Calculated properties

Na2PbCdCl6 (R3) (+0.5% uniaxial strain along [1-100]) was studied in HSE12, where its theoretical bandgap equals 4.91 eV. CrB4 (Immm) (-1.6% uniaxial strain along [100]) was studied in HSE06, where its volume equals 7.2 A^3/atom. Measurements on unstrained CrB4 (Immm) find a volume of 7.45 Å³/atom (diffraction). InK2LuO4 (#10) was studied in PBEsol, where its Debye temperature from elastic wave velocities equals 400.3 K. AuBrCs2I2Rb2 (#65) was studied in PET-MAD-S 1.6+D3(BJ) (machine-learned potential), where its bulk modulus K equals 11 GPa. Within r²SCAN, Ti2CuAl3 (Cmmm) is found to have a formation energy per atom of -0.42 eV/atom. Within PBEsol, AgAuTlBiCl6 (R3) is found to have a mass per unit volume of 5.532 g cm⁻³, a ⟨dNN⟩ of 2.587 Å, a cell parameter a of 7.166 Å, an average bond length from Ag to its 6 closest atoms of 2.706 Å and an average bond length from Au to its 6 closest atoms of 2.954 Å. Nb3CuAg (I4mm) was studied in AM05 (remark: doubtful: it includes the strain energy of another functional's geometry), where its energy of mixing ΔE_mix (reference states: Nb3Cu2 and Nb3Ag2, both in space group I4/mmm) equals 8.001 meV/atom. Cl2Cs2F4S (#87) was studied in TPSS (remark: doubtful: it includes the strain energy of another functional's geometry), where its formation energy per atom equals -1.74 eV/atom. Within r²SCAN, CaTiSiO5 (C2/c) is found to have a volume of 11.5 A^3/atom. Measurements on it find a volume of 11.45 Å³/atom (diffraction). Within PBEsol, Ag3C6CoN6 (#162) is found to have a theoretical minimum vertical band gap of 3.330 eV. Within r²SCAN, AgAuZn2Zr2 (#187) (remark: without LO-TO splitting) is found to have a highest Γ-point phonon frequency of 225 cm-1. Within SevenNet-l3i5 (machine-learned potential), RbNaI2O6 (Pm) is found to have a softest optical mode frequency at q = 0 (negative if unstable) of -48.62 cm-1. zinc-blende CdSe (F-43m) (-1.6% uniaxial strain along [111]) was studied in HSE06, where its theoretical minimum vertical band gap equals 1.460 eV. In the lab, unstrained CdSe (sphalerite, F-43m) shows a band gap of 1.7 eV (300 K, direct). AsGa3InNP2 (#25) was studied in MACE-MPA-0 (machine-learned potential) (remark: without LO-TO splitting), where its highest Γ-point phonon frequency equals 452 cm-1. Ba2LaBiO6 (C2/m) was studied in MACE-MPA-0 (machine-learned potential), where its volume equals 17.6 A^3/atom. Within MACE-MPA-0 (machine-learned potential), BaBr6Na2Sn (#146) is found to have a formation energy per atom of -1.66 eV/atom. Within HSE06, Al2CuIr (#187) (with the lattice vectors of NiCuAl2) (remark: doubtful) is found to have a mean Fermi speed of 6.878 10⁵ m/s. Within PBEsol+DMFT, MoNb2P6V2W (#146) is found to have a maximum dynamically screened moment of a d shell in the paramagnetic state of 0.216 μB, a largest instantaneous d-shell magnetic moment of 1.854 μB and a quasiparticle mass enhancement of 1.163. Within BEEF-vdW, MgO (P42/mnm) is found to have a volume of 12.8 A^3/atom. As measured, MgO (Fm-3m) has a volume of 9.35 Å³/atom (300 K, diffraction). Hg3SeTe2 (P63mc) was studied in r²SCAN, where its mass per unit volume equals 7.721 g cm⁻³, its ⟨dNN⟩ equals 2.762 Å, its cell parameter a equals 4.555 Å, its lattice parameter c equals 22.40 Å and its average of the 4 shortest interatomic distances from the Hg site equals 2.795 Å. Ba2HgP2 (#139) was studied in r²SCAN0, where its theoretical bandgap equals 1.56 eV. Within PET-MAD-S 1.6 (machine-learned potential), GaLi2 (#63) (under uniaxial strain of +1% in the [010] direction) (remark: without LO-TO splitting) is found to have a highest Γ-point phonon frequency of 410 cm-1. CsIn4I5 (I4/m) was studied in LDA, where its formation energy per atom equals -0.90 eV/atom. Within PBEsol, H4PtSr (#71) is found to have a volume of 11.8 A^3/atom.